Computed values

1. MnFeAs (space group P-62m): LDA density of states within about 0.4 eV of the Fermi level 0.691 states/eV per atom, spin polarisation near the Fermi level -44.32 %, largest spin moment on one atom 2.912 μB; vs expt.: MnFeAs (P4/nmm): ordered moment 3.6 μB (for Mn, neutron diffraction)
2. WMoIrCu<sub>5</sub> (space group Amm2): vdW-DF-cx density of states within about 0.4 eV of the Fermi level 0.703 states/eV per atom
3. delta′-NbN (space group P63/mmc), Mo substituting for Nb, 1 in 18: PBE density of states within about 0.4 eV of the Fermi level 0.195 states/eV per atom
4. LaCu2Ge2 (space group I4/mmm): LDA density of states within about 0.4 eV of the Fermi level 0.254 states/eV per atom
5. NbMo<sub>2</sub>S<sub>6</sub> (space group Cm): PBE+D3(BJ) (remark: doubtful) density of states within about 0.4 eV of the Fermi level 0.329 states/eV per atom
6. Janus PtSSe (space group P3m1), sulfur-site chlorine, 16.7% Cl substitution: LDA (remark: doubtful) density of states within about 0.4 eV of the Fermi level 0.287 states/eV per atom
7. TaWSe4 (space group P-6m2): PBE+D3(BJ) density of states within about 0.4 eV of the Fermi level 0.360 states/eV per atom
8. GeSiCSn (space group Pm), neutral interstitial silicon, periodic cell with 24 atoms: r²SCAN density of states within about 0.4 eV of the Fermi level 0.203 states/eV per atom
9. HfMo2 (space group Fd-3m): LDA density of states within about 0.4 eV of the Fermi level 0.608 states/eV per atom
10. Sn<sub>2</sub>S<sub>2</sub>SeTe (space group P3m1), neutral tin vacancy (next to 3 S and 3 Se), periodic cell with 24 atoms: PBE+D3(BJ) (remark: doubtful) density of states within about 0.4 eV of the Fermi level 0.294 states/eV per atom
11. AgSb<sub>2</sub>AlTe<sub>5</sub> (space group P3m1), aluminum-site tin, substitution level 1/4: LDA density of states within about 0.4 eV of the Fermi level 0.272 states/eV per atom
12. NaTlIn<sub>2</sub>C<sub>2</sub> (space group P-6m2), thallium-site cadmium, substitution level 1/4: optB88-vdW density of states within about 0.4 eV of the Fermi level 0.291 states/eV per atom
13. SnReS<sub>4</sub> (space group P-6m2): PBE (remark: doubtful: the average over energy may be far from the value at the Fermi level itself, and can even change the other way) density of states within about 0.4 eV of the Fermi level 0.341 states/eV per atom
14. PtCuAl<sub>4</sub> (space group I422): r²SCAN density of states within about 0.4 eV of the Fermi level 0.338 states/eV per atom
15. L12-ordered Fe<sub>3</sub>Pt: rSCAN density of states within about 0.4 eV of the Fermi level 0.888 states/eV per atom, spin polarisation near the Fermi level -70.94 %, largest spin moment on one atom 3.048 μB; vs expt.: ordered moment 2.7 μB (for Fe)
16. SnSi<sub>3</sub>CGe<sub>3</sub> (space group Pmm2), neutral silicon-on-tin antisite, periodic cell with 32 atoms: LAK density of states within about 0.4 eV of the Fermi level 0.092 states/eV per atom
17. Ti<sub>2</sub>AlN (space group P6<sub>3</sub>/mmc), aluminum-site zinc, 12.5% Zn substitution: LDA density of states within about 0.4 eV of the Fermi level 0.435 states/eV per atom
18. titanium monosilicide (TiSi) (space group Cmmm): WC density of states within about 0.4 eV of the Fermi level 0.585 states/eV per atom
19. PdPtGe (space group Cm): optB88-vdW density of states within about 0.4 eV of the Fermi level 0.241 states/eV per atom
20. Mo<sub>3</sub>Al<sub>3</sub>SiGe<sub>2</sub> (space group C2): PBEsol density of states within about 0.4 eV of the Fermi level 0.466 states/eV per atom, energy of mixing from MoAlGe and MoAlSi in the P3212 structure 2.537 meV/atom
21. Ba2LaAg3O7 (space group Pmmm), N substituting for O (site 1 of 4), 14.3% N: WC density of states within about 0.4 eV of the Fermi level 0.443 states/eV per atom
22. Fe<sub>2</sub>Ni<sub>3</sub>Zn (space group Pmmm): PBEsol density of states within about 0.4 eV of the Fermi level 0.761 states/eV per atom, spin polarisation near the Fermi level -30.41 %, largest spin moment on one atom 2.464 μB
23. GeSi<sub>2</sub>C<sub>2</sub>Sn (space group P3m1), silicon-site gallium (next to 4 Ge), 8.33% Ga substitution: PBEsol density of states within about 0.4 eV of the Fermi level 0.144 states/eV per atom
24. Ti2TaWN2 (space group P4mm), neutral W-on-Ti antisite (site 1 of 2), 24-atom cell: PBEsol density of states within about 0.4 eV of the Fermi level 0.695 states/eV per atom
25. rock-salt ZrC (space group Fm-3m): revPBE density of states within about 0.4 eV of the Fermi level 0.156 states/eV per atom
26. A15 Nb3Ga (space group Pm-3n), neutral Ga vacancy, 32-atom cell: PBEsol density of states within about 0.4 eV of the Fermi level 1.260 states/eV per atom
27. YNi<sub>4</sub>B (space group P6/mmm): LDA density of states within about 0.4 eV of the Fermi level 0.549 states/eV per atom
28. TiNbAl<sub>6</sub> (space group Cmmm): r²SCAN density of states within about 0.4 eV of the Fermi level 0.304 states/eV per atom
29. ordered Zr<sub>0.5</sub>Ti<sub>0.5</sub>Si<sub>2</sub> (space group Amm2), silicon-site germanium (site 4 of 4), substitution level 1/20: LDA density of states within about 0.4 eV of the Fermi level 0.297 states/eV per atom
30. Hf<sub>2</sub>CN (space group P2/m), neutral hafnium vacancy (site 1 of 4), periodic cell with 24 atoms: PBEsol density of states within about 0.4 eV of the Fermi level 0.145 states/eV per atom
31. μ-Ta<sub>6</sub>Fe<sub>7</sub>: optB86b-vdW density of states within about 0.4 eV of the Fermi level 1.105 states/eV per atom, spin polarisation near the Fermi level -8.44 %, largest spin moment on one atom 1.252 μB
32. Zr<sub>2</sub>InC MAX phase, indium-site aluminum, 25% Al substitution: PBE density of states within about 0.4 eV of the Fermi level 0.350 states/eV per atom